wurtzite CdS (No. 186) | PET-OMat-S (machine-learned potential) | volume: 26.2 Å³/atom [experiment: volume 25.12 Å³/atom (diffraction)]